DFT results

stannite Cu2ZnGeSe4 (I-42m) by HSE06 => computed direct band gap 0.497 eV [experimental value: Cu2ZnGeSe4 (I-4): band gap = 1.38 eV (powder, diffuse reflectance)]